PET-OMat-S (machine-learned potential) run on SnCu [Cmcm] finished: volume per atom = 18.9 Å3/atom; vs expt.: SnCu (P63/mmc): volume 19.33 Å³/atom (diffraction)
PET-OMAD-S (machine-learned potential) run on PbW₂P [Cmm2] finished: volume per atom = 17.3 Å3/atom
PET-OMAD-S (machine-learned potential) run on PbSi₂Ge [Cm] finished: transverse elastic wave velocity in the polycrystal = 2.159 km s⁻¹, Debye temperature ΘD from the average sound velocity = 245.5 K
DFT-HSE06 run on r-BN [R3m] finished: calculated min. direct gap = 6.117 eV; vs expt.: BN (hexagonal (h-BN), P63/mmc): smallest direct gap 6.45 eV (film, doped, 300 K, photocurrent excitation spectroscopy)
DFT-PBEsol run on CrPb4 [Im-3m] (remark: not the ground state) finished: volume per atom = 28.4 Å3/atom
MACE-MPA-0+D3(BJ) (machine-learned potential) run on PtN₂O₂ [R3̄m], +3% (0001) biaxial strain (remark: doubtful: it relaxed to a cell whose proportions differ from the given one's by over 8%) finished: strain energy per atom = 18.59 meV/atom, average in-plane stress (tensile positive) = 6.104 GPa
OFR2 run on NbNi2Ga [P4/mmm] finished: volume per atom = 12.8 Å3/atom
DFT-r2SCAN run on ordered K₀.₅Li₀.₅BeP [P3̄m1] finished: volume per atom = 17.1 Å3/atom
optB88-vdW run on Pt₃RhCa₂ [R3̄m] finished: ΔEf = -0.94 eV/atom
DFT-r2SCAN run on AuPt₂Mg₃ [P4/mmm] (remark: doubtful) finished: mass per unit volume = 11.33 g/cc
PBEsol+D3(BJ) run on InAuS₂ [P4̄m2] finished: volume per atom = 23.1 Å3/atom
DFT-HSE06 run on ordered In₀.₅Ga₀.₅S [P2₁/m], +2.4% biaxial strain in (010), no Poisson relaxation finished: mean nearest-neighbour distance = 2.379 Å, minimum first-shell coordination distance d_min of Ga = 2.197 Å, longest Ga–neighbour distance in the first coordination sphere = 2.369 Å
TPSS run on AlAgMg₂Se₄ [I4̄2m], +2.4% (001) biaxial strain finished: volume per atom = 26.2 Å3/atom
DFT-HSE06 run on Zr2VN3 [Immm] finished: electronic density of states near the Fermi level (within about 0.2 eV) = 0.150 states/eV per atom, spin polarization near the Fermi level = -29.32 %, maximum site-projected spin moment = 2.112 μ_B
rigid-ion Morse (force field) run on SiO₂ [Ibam], -2.4% (010) biaxial strain finished: strain energy per atom = 6.657 meV/atom, average in-plane stress (tensile positive) = -3.772 GPa
DFT-PBEsol run on NaIrS2 [P-3m1] finished: single-crystal elastic constant C13 = 40.57 GPa, single-crystal elastic constant C33 = 96.14 GPa, single-crystal elastic constant C44 = 26.99 GPa, ν_VRH = 0.279, vL (polycrystal) = 4.498 km s⁻¹, transverse elastic wave velocity in the polycrystal = 2.490 km s⁻¹